Calculated properties

Q: What does GGA-PBE give for the (100) surface of FeB-type HfSi in Pnma (10.4 Å film)?
A: The E_vac − E_F is 2.80 eV.

Experiment gives the (110) surface of Nb (Im-3m) a work function of 4.63 eV ((110) face).
Q: What does GGA-PBEsol give for a Nb(1 1 0) slab (film 11.7 angstroms in thickness)?
A: The E_vac − E_F is 4.25 eV.